Q: What does MACE-MPA-0 (machine-learned potential) give for MnPd3Ni4 (Immm)?
A: The bulk modulus B is 166 GPa.

Q: What does r2SCAN give for RbKHgTe (No. 216)?
A: The bulk modulus B is 16 GPa.

Q: What does PET-OMat-S (machine-learned potential) give for Al4B3N6P (No. 160)?
A: The bulk modulus B is 205 GPa.

In the lab, Cr2AlC (P63/mmc) shows a bulk modulus of 165 GPa (MAX phase).
Task: estimate the PBEsol result for Cr2AlC MAX phase (P63/mmc).
Answer: bulk modulus B 203 GPa

Q: What does PET-OMat-S (machine-learned potential) give for Au2AlFeO4 (No. 166)?
A: The bulk modulus B is 142 GPa.

Q: What does MACE-MPA-0 (machine-learned potential) give for MgLi2PbS4 (No. 121)?
A: The bulk modulus B is 37 GPa.

Task: estimate the PET-MAD-S 1.6 (machine-learned potential) result for Ta3MoSi2 (Fmm2).
Answer: bulk modulus B 187 GPa

Task: estimate the PET-OMat-S (machine-learned potential) result for Cr3Co13 (Amm2).
Answer: bulk modulus B 142 GPa

Q: What does SevenNet-l3i5 (machine-learned potential) give for CaZn2O3 (No. 71)?
A: The bulk modulus B is 119 GPa.

Task: estimate the PET-OMAD-S (machine-learned potential) result for Hg2Zn2SSe3 (R3m).
Answer: bulk modulus B 56 GPa

As measured, Au (Fm-3m) has a bulk modulus of 167 GPa (fcc, ultrasonic).
Task: estimate the PBEsol result for fcc gold.
Answer: bulk modulus B 175 GPa

Task: estimate the MACE-MPA-0 (machine-learned potential) result for PdPtCu2O4 (P2/m).
Answer: bulk modulus B 119 GPa

Q: What does PBEsol give for Sb6MoO12 (No. 148)?
A: The bulk modulus B is 35 GPa.

Task: estimate the PBEsol result for Ta3Si (No. 82).
Answer: bulk modulus B 220 GPa

Q: What does SevenNet-0 (machine-learned potential) give for CdFeC2O6 (No. 148)?
A: The bulk modulus B is 87 GPa.

Q: What does PBEsol give for L10 NiMn (P4/mmm) (on the lattice of RuMn)?
A: The bulk modulus B is 97 GPa.

Task: estimate the PBEsol result for Hf2GaN (No. 194).
Answer: bulk modulus B 172 GPa

Task: estimate the SevenNet-l3i5 (machine-learned potential) result for ZnTaNi2 (No. 123).
Answer: bulk modulus B 185 GPa

Task: estimate the MACE-MPA-0 (machine-learned potential) result for MgPd2Ag (No. 225).
Answer: bulk modulus B 102 GPa

Task: estimate the PBEsol result for Mg3Zn3Se4Te2 (P3m1) (on the lattice of Mg3Cd3Se4Te2).
Answer: bulk modulus B 30 GPa

Q: What does PET-MAD-S 1.6 (machine-learned potential) give for Ag2CuAu3 (No. 156)?
A: The bulk modulus B is 118 GPa.

Q: What does HSE06+D3 give for AsSeBr (No. 186)?
A: The bulk modulus B is 23 GPa.

Task: estimate the HSE06 result for La2GaTe (No. 63).
Answer: bulk modulus B 56 GPa

Q: What does PBEsol give for Hf8Ru3Zn (No. 123)?
A: The bulk modulus B is 149 GPa.